First-principles data

Crystal	Symmetry	Case	Method	Remark	Result	experimental value
Nb6ReAu	Pm-3	-	r²SCAN	-	density 11.16 g/cm³; energy above competing phases 7 meV/atom; cohesive energy 6.37 eV/atom; states at Fermi level 0.80 per eV per atom	-
Cu1 Na1 Te2	P2_1/c, no. 14	-	r²SCAN	-	volume 30 Å³/atom	-
Co3 Fe4(10-17) surface	R-3m, no. 166	-	r²SCAN	-	surface energy 2.6 J/m2	-
Br5 Li2 Tl1(3 1 -1) surface	Cm, no. 8	-	r2SCAN+rVV10	-	surface energy 0.2 J/m2	-
Ag8In8OTe7Se8	C2	-	HSEsol	-	computed band gap 0.7 eV	-
Br1 O1 Pr1	P4/nmm, no. 129	-	r2SCAN+rVV10	-	volume 21 Å³/atom	volume 20.59 Å³/atom (293 K, diffraction)
Cu1 Rh2 Sm2	Immm, no. 71	-	r2SCAN+rVV10	-	density 9.59 g/cm³; energy above competing phases -2 meV/atom; states at Fermi level 0.55 per eV per atom	-
CsCl-type IrAl	-	-	RPA on RPBE's orbitals, for r2SCAN+rVV10's lowest face	-	surface energy by the RPA 2.18 J/m²	-
Al1 Hf4 N3(10-11) surface	P6_3/mmc, no. 194	-	r2SCAN+rVV10	-	surface energy 2.4 J/m2	-
C1 O4 Ti8	P-4m2, no. 115	-	r²SCAN	-	density 5.09 g/cm³; energy above competing phases 106 meV/atom; cohesive energy 6.22 eV/atom; states at Fermi level 0.71 per eV per atom	-
LaMn2Ge2	I4/mmm	(103) surface	r²SCAN	-	work function 3.6 eV	-
Co1 Ni6 Zr2	C2/m, no. 12	-	r²SCAN	-	energy of the cheapest swap of two unlike atoms -0.13 eV	-
Ag2 Sr5	C2/c, no. 15	neutral vacant Sr site (Va_Sr)	r²SCAN	-	change of the net moment by a vacancy -1.7 μB	-
Mg3Pd3Au2	Pbam	(031) surface	r²SCAN	-	surface energy 1.2 J/m2	-
Al1 In1 O3	R-3, no. 148	-	r²SCAN	-	shear modulus 98 GPa; Young's modulus 254 GPa	-
Cl1 N1 Zn2(1 0 0) surface	Pna2_1, no. 33	-	r²SCAN	-	surface energy 0.7 J/m2	-
N3 Re1 Sr1	C2/c, no. 15	-	r²SCAN	-	bulk modulus 62 GPa	-
RhPdPb4	I422	-	r2SCAN+rVV10	-	bulk modulus 89 GPa	-
melilite-type Ba2MgGe2O7(0 0 1) surface	-	-	band alignment in G0W0 (on r2SCAN's bands)	about 3.0 eV more on a face of like energy	ionisation energy by G0W0 5.28 eV; electron affinity by G0W0 -1.30 eV; barrier for holes from CdTe by G0W0 at the most stable face -1.01 eV; limiting barrier from CdTe by G0W0 -1.01 eV	-
Mg2 Sn1 Tm1	P4/mmm, no. 123	-	r2SCAN+rVV10	-	energy of formation -0.4 eV/atom	-
Cu1 Ga5 Te8	P-42m, no. 111	-	r²SCAN	-	volume 30 Å³/atom	-
Cl1 Cr1 Te1	Pmmn, no. 59	-	r2SCAN+rVV10	the magnetic order is undecided	largest atomic moment 2.99 μB; magnetisation 0.50 T; size of the spin polarisation at Fermi level 68 %; lead of parallel spins over the best other order 1 meV per magnetic atom	-
Ba1 Cr8 O32 Sr7(0 1 1) surface	P1, no. 1	non-spin-polarized	r²SCAN	-	surface energy 0.4 J/m2	-
zircon-type NbBO4	-	-	DD-r2SCANH with spin-orbit coupling	-	excess of the least direct gap over the band gap by DD-r2SCANH 0.02 eV	-
Ba2 Si1 Zn3	Fmmm, no. 69	-	r²SCAN	-	bulk modulus 38 GPa	-
Ag2 Ge1 S3 Te1 Zn1(0 1 0) surface	Cm, no. 8	-	r²SCAN	-	ionization energy 5.9 eV	-
α-La2W2O9	-	interstitial Ag atom (Ag_i)	r2SCAN, against HSE06's band edges	-	defect's donor level, below the conduction-band bottom 0.20 eV; defect's deepest level, from the nearer band edge 1.70 eV; defect's acceptor level, above the valence-band top 4.43 eV	-
Pt4 Sc5 Si6	Immm, no. 71	-	r²SCAN	-	surface energy of the lowest termination of the easiest face 1.39 J/m²; work function of the lowest termination of the easiest face 4.04 eV	-
Al1 Dy2 Ga2	C2/m, no. 12	-	r²SCAN	-	density 7.59 g/cm³; energy above competing phases 11 meV/atom; states at Fermi level 0.47 per eV per atom	-
Cu6 In6 Na1(0 0 1) surface	Immm, no. 71	-	r²SCAN	-	surface energy 0.8 J/m2	-
Ba1 Hg1 Na2 Sb2	Pmc2_1, no. 26	-	r2SCAN+rVV10	-	bulk modulus 30 GPa	-
Nd4Mg7Ge6	C2/m	(31-4) surface	r²SCAN	on (31−4), next to Ge, Mg and Nd	barrier to splitting adsorbed H2 in r2SCAN 0.37 eV; barrier to splitting gaseous H2 in r2SCAN 0.134 eV; energy of H2's fragments side by side in r2SCAN -0.15 eV; transition-state energy for splitting H2 in r2SCAN 0.13 eV	-